Calculations on a (0001) film of TaCo3 (about 10 Å thick, with Ag for the outermost Co) with PBE yield a WF of 4.94 eV. Calculations on neutral V_Ga in ordered In₀.₅Ga₀.₅Te [R-3m] (28-atom supercell, elemental reference states) with r²SCAN yield an E_form of -0.08 eV. Calculations on Mg₆SiSnGe [Imm2] with PBEsol yield a G_VRH of 39.03 GPa, an E_VRH of 93.21 GPa, a highest Γ-point phonon frequency of the simulation cell of 298.0 cm^-1, an alloy formation enthalpy from the Immm parent compounds Mg₆SiGe₂ and Mg₆SiSn₂ of 6.252 meV/atom, a Poisson's ratio (Voigt–Reuss–Hill average) of 0.194 and a longitudinal sound velocity vl (polycrystalline) of 5.878 km s⁻¹. With PBEsol, we obtain for half-Heusler ScNiSb(110) surface [F-43m] (19.2 Å thick) an ionisation energy of 3.93 eV. Calculations on the (100) surface of CaBe2Ge2 [P4/nmm] (12.1 Å film) with r2SCAN+D3(BJ) yield a density of states N(E) averaged over approximately EF ± 0.2 eV of 0.189 states/eV per atom. Calculations on the (100) surface of NbReSi4 [C2/m] (4.0 Å film) with PBE yield a density of states N(E) averaged over approximately EF ± 0.2 eV of 1.054 states/eV per atom. With LDA, we obtain for TiNiSi₄(11-20) surface [R-3m] (7.3 Å thick) (remark: doubtful: it includes the strain energy of another functional's geometry) a surface energy σ of 1.77 J/m². Calculations on ordered W₀.₅Mo₀.₅S₂ [P-6m2] with PBE+D3(BJ) yield a mean atomic volume of 17.3 Å³ per atom. With MACE-MPA-0 (machine-learned potential), we obtain for ordered Ga₀.₅Al₀.₅Sb [Cm] an E_f of -0.17 eV atom⁻¹. With r²SCAN, we obtain for a 2D sheet of Sb₂STe₂ an ionisation energy of 5.45 eV. Calculations on Zn_Al in SiAl₂ [I4/mmm] (1 out of 18) with MACE-MPA-0 (machine-learned potential) yield a ΔE_sub of 0.13 eV. With PBE+D3(BJ), we obtain for P-gold(I) bromide a unit-cell edge length a of 4.188 angstrom, a c-axis lattice parameter of 12.41 angstrom, a D_calc of 8.448 g/cc, an avg. NN distance rNN of 2.492 angstrom and an average interlayer spacing of 6.207 angstrom. Measurements on it find a = 4.296, c = 12.146 Å (diffraction). Measurements on AuBr (phase not stated) find a density of 7.9 g/cm³.